Simulation summary

In the lab, Cu3VS4 (P-43m) shows an optical gap of 1.3 eV (at an unstated temperature, by infrared absorption). With LC-ωPBE, we obtain for sulvanite (Cu$_3$VS$_4$) (structure relaxed at the r²SCAN level) a calculated energy gap of 6.77 eV.
When SrCl2 (Fm-3m) is measured, the band gap is 7.5 eV. Calculations on fluorite-type SrCl$_2$ with vdW-DF3-opt2 yield a calculated minimum direct energy gap of 5.27 eV.
Calculations on BiTeI [P3m1] with r2SCAN0 yield a mean atomic volume of 39.9 Å³ per atom.
Calculations on BaIrO3 [Pm-3m] with MS2 yield a m$_{spin}$(Ir) of 0.00 μ_B.
In experiments on Re2Al (I4/mmm), a = 2.98, c = 9.58 Å (powder). With r²SCAN, we obtain for Re2Al [I4/mmm] an a-axis lattice constant of 2.985 angstrom and a lattice parameter c of 9.566 angstrom.
Calculations on Heusler Co$_2$FeGe with BEEF-vdW yield a mean atomic volume of 12.0 Å³ per atom.
When VNi3 (I4/mmm) is measured, the volume is 11.31 Å³/atom (diffraction). With OFR2, we obtain for D022 VNi$_3$ a mean atomic volume of 10.8 Å³ per atom.
When RbCuZrS3 (Cmcm) is measured, the band gap is 1.44 eV (diffuse reflectance). Calculations on RbCuZrS$_3$ [Cmcm] (structure relaxed at the r²SCAN level) with PBEsol-1/2 yield a calculated energy gap of 2.10 eV.
Experimentally, CdCO3 (R-3c) has a = 4.912, c = 16.199 Å (otavite). Calculations on otavite (CdCO$_3$) [R-3c] with revPBE+D3 yield an a-axis lattice constant of 5.013 angstrom and a lattice parameter c of 16.309 angstrom.
Calculations on MnPd [Pm-3m] with BEEF-vdW (remark: in its own antiferromagnetic order) yield a total magnetic moment per atom of 0.00 μB/atom.
Calculations on PbFeO(BO$_3$) [Pnma] with r2SCAN+rVV10, corrected for spin-orbit coupling yield a calculated energy gap of 1.53 eV.
With r2SCAN+D4, we obtain for pyrophanite (MnTiO3) [R-3] (remark: the highest of several in any direction; with HSE06's ε∞) a wavenumber of the LO mode at the zone centre of 774 cm-1.
Measurements on In(OH)3 (cubic, Im-3) find a formation enthalpy of -916 kJ/mol. Calculations on In(OH)$_3$ [R-3] with SCAN yield a formation enthalpy of -1.38 eV/atom.
In experiments on Sb2O5 (C2/c), the formation enthalpy is -971.9 kJ/mol (298 K, Barin thermochemical tables). Calculations on Sb$_2$O$_5$ [C2/c] with LAK yield a formation enthalpy of -1.41 eV/atom.
Measurements on GeS2 (Fdd2) find a volume of 24.82 Å³/atom (diffraction). Calculations on orthorhombic GeS2 [Fdd2] with optB88-vdW yield a mean atomic volume of 25.8 Å³ per atom.
Experimentally, Sn2P2Se6 (P21/c) has a = 6.81, b = 7.679, c = 11.706 Å (diffraction structure determination, on the paper's own axes). With OFR2, we obtain for Sn2P2Se6 [P21/c] an a-axis lattice constant of 6.807 angstrom, a b-axis length of 7.650 angstrom, a lattice parameter c of 11.811 angstrom and an angle between the a and c axes of 124.60 degrees.